Calculated properties

In the lab, MgF2 (P42/mnm) shows a highest zone-centre phonon of 515 cm⁻¹ (polarized Raman scattering at room temperature). tetragonal magnesium fluoride was studied in optB88-vdW (remark: without LO-TO splitting), where its maximum zone-center phonon frequency (no LO-TO splitting) equals 505 cm^-1.
Within vdW-DF3-opt2, Co2FeSi in #225 is found to have a cell volume per atom of 11 A^3/atom.
In experiments on NaI (Fm-3m), the bulk modulus is 15.1 GPa (NaCl structure, 298 K, adiabatic). NaI in Fm-3m was studied in AM05, where its bulk elastic modulus equals 14 GPa.
Experimentally, ScAu (Pm-3m) has a = 3.37 Å (CsCl type, 298 K). ScAu in #221 was studied in PBE0, where its lattice constant a equals 3.392 Å.
In experiments on Bi6Cu3S10I (Pnma), a = 17.476, b = 4.008, c = 27.391 Å (296 K, diffraction, on the paper's own axes). Bi6Cu3S10I in #62 was studied in revPBE+D3, where its lattice constant a equals 17.157 Å, its b lattice parameter equals 3.941 Å and its c-axis lattice parameter equals 26.850 Å.
Within hybrid DFT (HSE06), Ni3Si in Pm-3m is found to have a cell volume per atom of 10 A^3/atom.
SrIn2As2 in #194 was studied in HSE06+D3, where its cell volume per atom equals 27 A^3/atom.
Within DFT (r2SCAN), B2 TiCo in Pm-3m is found to have a Ti spin magnetic moment ms of 0.28 μ_B and a Co spin magnetic moment ms of 1.42 μ_B.